Computed values

## BiNbO<sub>4</sub> (bismuth niobate) (I4<sub>1</sub>/a)
DFT (PBEsol) results
remark: without LO-TO splitting
ω<sub>max</sub>(Γ): 769 cm^-1
measured: BiNbO4 (Pnna): highest zone-centre phonon = 894 cm⁻¹ (powder, Raman scattering at room temperature)

## TiNiSi-type MnCoGe(001) slab, 10.5 Å film
HSE06 hybrid DFT results
remark: doubtful: it includes the strain energy of another functional's geometry
surface formation energy: 1.47 J/m^2

## Li<sub>2</sub>MgTiO<sub>4</sub>(100) slab (I-4m2), 4.0 Å film
HSE06 hybrid DFT results
CBM depth below vacuum: 1.31 eV

## InGaAsSb (P4mm), (110) surface, 13.4 Å film
r2SCAN+SOC results
surface formation energy: 0.22 J/m^2

## Y<sub>6</sub>CuSe<sub>3</sub>S<sub>2</sub> (C2/m)
DFT (PBEsol) results
Debye temperature derived from elastic moduli: 340.3 K

## Ru<sub>3</sub>Rh<sub>4</sub>Co<sub>7</sub> (P3m1), Cu<sub>Rh</sub> defect (site 4 of 4), 25% Cu
DFT (PBEsol) results
D(E) averaged from about 0.4 eV below to about 0.4 eV above E<sub>F</sub>: 1.118 states/eV per atom
near-E<sub>F</sub> spin polarization: -13.52 %
net μ<sub>spin</sub> per cell: 10.94 μ_B
largest local spin magnetic moment μ<sub>spin</sub>: 1.728 μ_B

## Ti<sub>2</sub>NbSn(001) slab (Cmcm), 7.1 Å film
PET-OMat-S (machine-learned potential) results
surface formation energy: 1.70 J/m^2

## Ti<sub>2</sub>RuB<sub>2</sub> (P4/mbm)
r2SCAN meta-GGA results
mean atomic volume: 10.9 A^3/atom